LiHfIrPb (F-43m) by HSE06 => computed band gap 1.58 eV
ordered Ga0.5Al0.5As (#156), (0001) biaxial strain, ε = +0.5% by PBEsol+D3(BJ) => energy relative to the unstrained cell 0.571 meV/atom, mean in-plane stress, positive in tension 0.842 GPa
Ruddlesden-Popper Ba2SnO4 (I4/mmm), -0.8% biaxial strain in the (001) plane by rigid-ion Morse (force field) => volume 16.2 Å³/atom [expt.: unstrained Ba2SnO4 (I4/mmm): volume = 16.17 Å³/atom (diffraction)]
Rh2CuSi (Fm-3m) by r²SCAN => formation energy -0.57 eV/atom
CuSnZr2 (#123) by HSE06 => elastic Debye temperature 281.4 K
Br6CdTi (#148) by BEEF-vdW => volume 30.3 Å³/atom
Cu2Ge2Zr (#69) by r2SCAN+SOC => volume 15.4 Å³/atom
AuNiO2 (R-3m) by r²SCAN (remark: without LO-TO splitting) => highest zone-center phonon 594 cm-1